First-principles data

compound & symmetry & case & measured & method & remark & result \\
\hline
lonsdaleite silicon & - & sheared by +4.5% between the [1$\bar{1}$00] and [0001] axes & unstrained Si (4-layer polytype, P63/mmc): highest zone-centre phonon 516 cm⁻¹ (powder, Raman at room temperature) & LDA & without LO-TO splitting & maximum zone-center phonon frequency (no LO-TO splitting) 508 cm⁻¹ \\
orthorhombic As$_{4}$MoTaW$_{2}$ & Amm2, orthorhombic & - & - & HSE12s & - & mean atomic volume 16 Å3/atom \\
rhombohedral As$_{2}$BaO$_{11}$Sb$_{2}$ & R$\bar{3}$m, rhombohedral & - & - & HSE06 & - & lowest zone-center optical phonon frequency (negative if imaginary) -175.1 cm⁻¹ \\
chalcopyrite CuInS2 & I-42d & +3% biaxial strain in the (001) plane & unstrained CuInS2 (I-42d): volume 21.20 Å³/atom (diffraction) & PET-MAD-S 1.6 (machine-learned potential) & - & mean atomic volume 22 Å3/atom \\